Calculated properties

Calculations on LiCuClBr in Pm (1 + 1 superlattice) with DFT-LDA yield a cell volume per atom of 20.3 Å3/atom. With DFT-LDA, we obtain for a sheet of tin(IV) sulfide (SnS2) (bilayer, parallel stacking, S over S) a computed E_gap of 1.38 eV. Calculations on a sheet of titanium(IV) sulfide (TiS2) (two monolayers stacked with a 180° twist, sulfur above titanium) with DFT-LDA yield an E_vac − EF of 6.06 eV. Calculations on LiAg3 in I4/mmm, no. 139 with optB86b-vdW (remark: doubtful: it includes the strain energy of another functional's geometry) yield an E_f of -0.13 eV atom⁻¹. With r2SCAN meta-GGA, we obtain for CoPtNi in P3m1, no. 156 a magnetic moment of 0.98 μB/atom. With SevenNet-l3i5 (machine-learned potential), we obtain for Mg2PI in R3m, no. 160 an E_f of -0.71 eV atom⁻¹. Calculations on GaAlAsP in R3m, no. 160 ((2+2) SL) with GFN1-xTB (tight binding) yield a cell volume per atom of 22.4 Å3/atom. With r2SCAN+D3(BJ), we obtain for GeSSe in P3m1, no. 156 a conduction-band effective mass of 0.36 m_e. Calculations on HCdOCl in P6_3mc, no. 186 with GGA-PBE (remark: doubtful) yield a hole conductivity effective mass (directional harmonic mean) of 1.753 m_e. Experimentally, Y2O3 (C-type, Ia-3) has a formation enthalpy of -1905 kJ/mol. Calculations on A-type yttrium(III) oxide in P-3m1, no. 164 with GGA-PBE yield an E_f of -3.54 eV atom⁻¹. Calculations on a sheet of SnTe2 (two layers, parallel, Te over Te) with PBE+D3(BJ) yield an E_vac − EF of 4.99 eV. With GGA-PBEsol, we obtain for In4Al2PNSb4 in P-4m2, no. 115 ((1+1) SL) an E_f of 0.03 eV atom⁻¹. When Pd (Fm-3m) is measured, the plasma energy is 5.67 eV (from infrared Drude fit, optical). With GGA-PBEsol, we obtain for face-centered cubic palladium a Drude plasma energy ħω_p averaged over directions of 7.462 eV and a ρ × λ (directional average) of 4.081 10⁻¹⁶ Ω m². With MACE-MPA-0 (machine-learned potential), we obtain for AlBNAs in P3m1, no. 156 an E_f of -0.59 eV atom⁻¹. In the lab, AlN (P63mc) shows a volume of 10.43 Å³/atom (diffraction). Calculations on aluminum nitride (AlN) in F-43m, no. 216 with GGA-PBEsol yield a cell volume per atom of 10.5 Å3/atom. Calculations on Cd3STeSe in Pmm2, no. 25 ((1+1) SL) with PET-OMAD-S+D3(BJ) (machine-learned potential) yield a cell volume per atom of 27.8 Å3/atom. Calculations on NbN in I41md with SCAN yield a hole conductivity effective mass (directional harmonic mean) of 0.848 m_e. Calculations on Li2Al3Ag3 in Pmmn, no. 59 ((2+2) SL) with GGA-PBEsol yield an electronic density of states near the Fermi level (within about 0.4 eV) of 0.288 states/eV per atom. Calculations on Ni2Cu2AlIn in P3m1, no. 156 ((2+2) SL) with PET-OMat-S (machine-learned potential) yield a cell volume per atom of 13.9 Å3/atom. With HSE06 hybrid DFT, we obtain for LiScSeS in P-6m2, no. 187 ((3+3) SL) a computed E_gap of 1.72 eV. Calculations on a sheet of WSSe (parallel-stacked bilayer with S in the hollow position) with PBE+D3(BJ) yield an interlayer binding energy Eb of the two sheets of 0.536 J m⁻². Calculations on AlGaSb2 in P3m1, no. 156 with PET-OMat-S (machine-learned potential) yield an E_f of -0.14 eV atom⁻¹. With GGA-PBEsol, we obtain for NaAuO in Cmme a Debye temperature ΘD from the average sound velocity of 122.3 K. Calculations on SnGe3Te2Se2 in R3m (2 + 2 superlattice) with r2SCAN meta-GGA yield a computed E_gap of 0.56 eV. With PBE+D3(BJ), we obtain for a sheet of niobium disulphide (NbS2) (parallel-stacked bilayer with S directly above non-interfacial S) an E_vac − EF of 5.39 eV. Calculations on MgVP2 in P6_3/mmc, no. 194 with GGA-PBE yield a cell volume per atom of 16.1 Å3/atom. With PET-MAD-S 1.6 (machine-learned potential), we obtain for Zr2MoWN4 in P-6m2, no. 187 ((3+3) SL) a cell volume per atom of 12.8 Å3/atom. With GGA-PBEsol, we obtain for Ir2Ni2GeSi3 in Pm a crystal density of 10.27 g/cm³, a mean nearest-neighbour (NN) spacing of 2.344 Å, an a-axis lattice constant of 5.395 Å, a b of 3.332 Å, a lattice parameter c of 5.926 Å and a cell angle beta (conventional cell) of 90.22 degrees. With r2SCAN+D3(BJ), we obtain for ZrSnSe2S2 in Cm, no. 8 ((1+1) SL) a cell volume per atom of 24.7 Å3/atom. With PBE+D3, we obtain for a sheet of InPN2 (remark: doubtful) an E_vac − EF of 4.17 eV. With DFT-LDA, we obtain for a sheet of GeScSbSe4 (remark: doubtful: it includes the strain energy of another functional's geometry) an E_f of -0.45 eV atom⁻¹. Calculations on bismuth oxysulfide (Bi2O2S) in I4/mmm, no. 139 with SCAN yield a computed E_gap of 1.03 eV.